Computed values

HSE predicts that VCrPt6 in P4/mmm (+0.75% biaxial strain in the (001) plane) has a net moment of 0.49 μB/atom.
PBEsol+SOC gives NiWO4 in P2/c (+4.5% uniaxial strain along [010]) a net moment of 0.33 μB/atom.
r²SCAN+SOC predicts that Heusler FeCo2Ga has a net moment of 1.29 μB/atom. Experimentally, it has a saturation moment per atom of 1.292 μB.
PBEsol+SOC gives Ge1 Mn1 O4 in C2/m, no. 12 a net moment of 0.50 μB/atom.
GGA-PBEsol gives Fe1 Mn1 Ni4 Pd2 in P4/mmm, no. 123 (+0.5% biaxial strain in the (001) plane) a net moment of 1.23 μB/atom.
TM gives Fe1 Ir3 Pd3 Pt1 in Pmm2, no. 25 (spins parallel) a net moment of 0.44 μB/atom.
HSE predicts that Al1 Cu6 Ga1 O8 Pt1 in F-43m, no. 216 has a net moment of 0.35 μB/atom.
r²SCAN gives CrVO4 in C2/m a net moment of 0.50 μB/atom.